DFT results

When cubic double perovskite Ba2YNbO6 (ε_biax = -0.5% in the (111) plane) is calculated with GGA-PBE, the calculated band gap is 3.0 eV. Experimentally, unstrained Ba2YNbO6 (Fm-3m) has a band gap of 3.8 eV (powder, diffuse reflectance).
When fcc Ir is calculated with GGA-PBEsol, the ρ is 22.74 g/cm^3, the mean NN distance is 2.708 angstrom, the lattice parameter a is 3.829 angstrom and the Ir-site bond length averaged over the 12 nearest neighbours is 2.708 angstrom. When it is measured, the density is 22550 kg/m³ (fcc) and a = 3.84 Å.